Calculated properties

hexagonal Li7Mg (P-6m2)
functional: GGA-PBEsol
bulk modulus: 16 GPa

orthorhombic SrCaFe4As4 (Cmmm)
functional: GGA-PBEsol
bulk modulus: 90 GPa

Hg2ZnSe3 (P3m1)
functional: GGA-PBEsol
bulk modulus: 54 GPa

cubic RbKMg2F6 (Fm-3m)
functional: GGA-PBE
bulk modulus: 66 GPa

alpha-GeTe (R3m), +0.75% biaxial strain in the (0001) plane
functional: GGA-PBEsol
bulk modulus: 43 GPa
measured: unstrained GeTe (R3m): bulk modulus = 36.7 GPa (resonant ultrasound spectroscopy at room temperature)

LiAgIn2Te4 (I-4)
functional: PET-OMAD-S (machine-learned potential)
bulk modulus: 33 GPa

L12 Pt3Pb
functional: GGA-PBEsol
bulk modulus: 208 GPa

Li8Se3S (Pm-3m)
functional: PET-OMAD-S (machine-learned potential)
bulk modulus: 34 GPa

CsCl-type LiPb
functional: GGA-PBEsol
bulk modulus: 36 GPa

rock-salt LiCl, at 7.5 GPa
functional: GGA-PBE
bulk modulus: 61 GPa
measured: LiCl (rocksalt, Fm-3m) at ambient pressure: bulk modulus = 29.8 GPa (298 K, isothermal, from compiled compressibilities)

Mg2Si (Fm-3m)
functional: GGA-PBEsol
bulk modulus: 57 GPa
measured: bulk modulus = 55 GPa

TaNbN (P4/nmm)
functional: GGA-PBEsol
bulk modulus: 274 GPa

trigonal BaMg2Sb2 (P-3m1)
functional: LDA
bulk modulus: 43 GPa

rock-salt NaBr (Fm-3m), at 2 GPa
functional: PET-OMAD-S (machine-learned potential)
bulk modulus: 31 GPa
measured: NaBr (Fm-3m) at ambient pressure: bulk modulus = 20.4 GPa (295 K, average of room-temperature measurements in Landolt-Börnstein)

tetragonal HfTaC2 (P4/nmm), 2 + 2 superlattice
functional: GGA-PBEsol
bulk modulus: 295 GPa

B1 PbSe
functional: GGA-PBE
bulk modulus: 47 GPa
measured: bulk modulus = 54 GPa (clausthalite)

monoclinic CoAl5 (P2/m)
functional: MACE-MPA-0 (machine-learned potential)
bulk modulus: 103 GPa

cubic WRuGe2 (Fm-3m)
functional: GGA-PBEsol
bulk modulus: 224 GPa

delafossite CuInO2 (R-3m)
functional: BLYP
bulk modulus: 106 GPa

cubic AuCuIn (F-43m), on the lattice of AuAgIn
functional: PET-MAD-S 1.6 (machine-learned potential)
bulk modulus: 52 GPa

Ba2PI (R-3m)
functional: LDA
bulk modulus: 32 GPa

Mg3Al5 (Amm2)
functional: GGA-PBEsol
bulk modulus: 60 GPa

trigonal Zr2HfN3 (P-3m1)
functional: r²SCAN
bulk modulus: 267 GPa

tetragonal W3Ta (P42/mmc)
functional: GGA-PBEsol
bulk modulus: 288 GPa

tetragonal Ti2CuAl (P4/mmm)
functional: MACE-MPA-0 (machine-learned potential)
bulk modulus: 124 GPa

Mg2Pb (Fm-3m)
functional: PET-OMAD-S (machine-learned potential)
bulk modulus: 39 GPa
measured: bulk modulus = 38.6 GPa (Voigt average from measured stiffnesses)

rock-salt YSe
functional: PET-OMAD-S (machine-learned potential)
bulk modulus: 77 GPa
measured: bulk modulus = 82 GPa (powder, high-pressure energy-dispersive XRD)

tetragonal HgZn2SSe2 (I-4m2)
functional: GGA-PBEsol
bulk modulus: 64 GPa

Hf2Li (I4/mmm)
functional: r²SCAN
bulk modulus: 48 GPa

tetragonal ZrWAl6 (P4/mmm)
functional: EAM (force field)
remark: doubtful: it relaxed to a cell whose proportions differ from the given one's by over 8%
bulk modulus: 84 GPa

rock-salt MgSe (Fm-3m)
functional: GGA-PBE
bulk modulus: 61 GPa
measured: bulk modulus = 62.8 GPa (powder, energy-dispersive X-ray diffraction under pressure)

ScCdGe (P63mc)
functional: GGA-PBEsol
bulk modulus: 82 GPa